{"formula": "SrY2Te4", "sg": "P2/m", "xc": "evGW0@r2SCAN", "calculated band gap [eV]": 1.89}
{"formula": "SnGeO2", "sg": "P4mm", "case": "-1.5% biaxial strain in the (001) plane", "xc": "HSE12", "calculated band gap [eV]": 1.46}
{"formula": "TiWCrC3", "sg": "P3m1, #156", "xc": "r2SCAN+rVV10", "magnetic moment [μB/atom]": 0.37}
{"formula": "Si3GeO8", "sg": "C2, #5", "xc": "DFT (r2SCAN)", "shear modulus (Hill average) [GPa]": 35.47, "Young's modulus (Hill average) [GPa]": 60.55, "highest zone-centre vibration of the computed cell [cm⁻¹]": 1184, "energy of mixing from SiO2 and GeO2 in the P41212 structure [meV/atom]": 6.441, "Poisson's ratio (Hill average)": -0.146, "longitudinal speed of sound in a polycrystal [km/s]": 4.787}
{"formula": "Ba2SiS4", "sg": "Ama2", "case": "on the lattice of Sr2SiS4", "xc": "DFT (r2SCAN)", "lowest optical phonon at the zone centre (negative if imaginary) [cm⁻¹]": 40.74}
{"formula": "BaAg2AlS4", "sg": "I222, #23", "xc": "PBEsol+D3(BJ)", "remark": "doubtful: it includes the strain energy of another functional's geometry", "formation energy [eV/atom]": -1.01}
{"formula": "V2Pt3", "sg": "I4/mmm", "xc": "PET-OMat-S (machine-learned potential)", "elastic constant C44 [GPa]": 104.0, "Poisson's ratio (Hill average)": 0.295, "longitudinal speed of sound in a polycrystal [km/s]": 4.802, "transverse speed of sound in a polycrystal [km/s]": 2.590, "elastic Debye temperature [K]": 352.7}
{"formula": "Ca2CuGa", "sg": "Fm-3m", "xc": "DFT-PBEsol", "remark": "without LO-TO splitting", "highest zone-center phonon [cm-1]": 204}
{"formula": "KAgTiF6", "sg": "P312, #149", "xc": "BLYP", "formation energy [eV/atom]": -3.06}
{"formula": "K3O4Cl", "sg": "I4/mmm, #139", "xc": "DFT (r2SCAN)", "lowest optical phonon at the zone centre (negative if imaginary) [cm⁻¹]": 43.55}
{"formula": "W5Ag", "sg": "Cmmm, #65", "xc": "hybrid DFT (HSE06)", "volume [Å³/atom]": 16.1}
{"formula": "Mo4CoP", "sg": "I422, #97", "case": "in the Ta4CoP lattice", "xc": "r2SCAN+SOC", "density of states within about 0.2 eV of the Fermi level [states/eV per atom]": 1.052}
{"formula": "ZrAlSe", "sg": "P4/nmm, #129", "case": "in the ZrGaSe lattice", "xc": "hybrid DFT (HSE06)", "calculated band gap [eV]": 0.00}
{"formula": "AgCdSeF", "sg": "P4/nmm, #129", "case": "in the AgPbSeF lattice", "xc": "hybrid DFT (HSE06)", "density of states within about 0.2 eV of the Fermi level [states/eV per atom]": 0.130}
{"formula": "Mg4ZnSe5", "sg": "R3m, #160", "xc": "DFT-PBEsol", "elastic Debye temperature [K]": 243.4}
{"formula": "SrPb2O2I2", "sg": "C2/m, #12", "case": "(001) in-plane biaxial strain of +2%", "xc": "DD-r2SCANH+SOC", "calculated band gap [eV]": 3.80}
{"formula": "Ni4Zn3Al", "sg": "I4/mmm, #139", "case": "2.5 GPa", "xc": "DFT (r2SCAN)", "lowest optical phonon at the zone centre (negative if imaginary) [cm⁻¹]": 168.2}
{"formula": "Nb10FeCo", "sg": "I4/mmm, #139", "xc": "PBEsol+SOC", "density of states within about 0.4 eV of the Fermi level [states/eV per atom]": 1.106, "largest spin moment on one atom [μB]": 1.081, "largest orbital moment on one atom, in size [μB]": 0.050}
{"formula": "strontium peroxide (SrO2)", "sg": "Cmcm, #63", "xc": "hybrid DFT (HSE06)", "volume [Å³/atom]": 17.4, "measured": "SrO2 (I4/mmm): volume 13.76 Å³/atom (diffraction)"}
{"formula": "manganese disilicide (MnSi2)", "sg": "P6222, #180", "xc": "MACE-MPA-0 (machine-learned potential)", "bulk modulus [GPa]": 300}
{"formula": "Mg4CuGa", "sg": "I422", "case": "+3% biaxial strain in the (100) plane", "xc": "MS-B86bl", "density of states within about 0.2 eV of the Fermi level [states/eV per atom]": 0.353, "energy relative to the unstrained cell [meV/atom]": 3.728, "mean in-plane stress, positive in tension [GPa]": 1.241}
{"formula": "rock salt lithium chloride", "sg": "Fm-3m, #225", "xc": "DFT-PBEsol", "bulk modulus [GPa]": 35, "measured": "bulk modulus 29.8 GPa (rocksalt, 298 K, isothermal, from compiled compressibilities)"}
{"formula": "Li2MgSiSe4", "sg": "I-4, #82", "xc": "OFR2", "remark": "doubtful", "hole mass (harmonic mean over directions) [m_e]": 1.121}
{"formula": "Ga4AlP4As", "sg": "Imm2", "case": "+1.6% biaxial strain in the (010) plane", "xc": "hybrid DFT (HSE06)", "calculated band gap [eV]": 2.04}
{"formula": "CaFeCoP2", "sg": "I-4m2, #119", "xc": "PBEsol+U+SOC", "calculated band gap [eV]": 0.00}
{"formula": "CsNaCdS2", "sg": "I-4m2, #119", "xc": "DFT-PBEsol", "static dielectric constant": 11.8}
{"formula": "KRb2Ag3Sb2", "sg": "R-3m", "xc": "rev-vdW-DF2", "hole mass (harmonic mean over directions) [m_e]": 0.717, "energy of mixing from K3Ag3Sb2 and Rb3Ag3Sb2 in the R-3m structure [meV/atom]": 19.34}
{"formula": "SrMg2Se3", "sg": "Immm", "xc": "DFT (r2SCAN)", "formation energy [eV/atom]": -1.69}
{"formula": "cobalt monoboride (CoB)", "sg": "Cmcm, #63", "case": "under +3.38% shear between [010] and [100]", "xc": "DFT-PBEsol", "lowest optical phonon at the zone centre (negative if imaginary) [cm⁻¹]": 202.8}
{"formula": "Ti2Nb4NiRu5", "sg": "I4/mmm, #139", "xc": "optB86b-vdW", "remark": "doubtful: it includes the strain energy of another functional's geometry", "formation energy [eV/atom]": -0.34}
{"formula": "WNi2", "sg": "Cmcm, #63", "xc": "SevenNet-0 (machine-learned potential)", "remark": "without LO-TO splitting", "highest zone-center phonon [cm-1]": 221}
{"formula": "CsSrAs", "sg": "P4/nmm, #129", "xc": "WC", "calculated band gap [eV]": 0.91}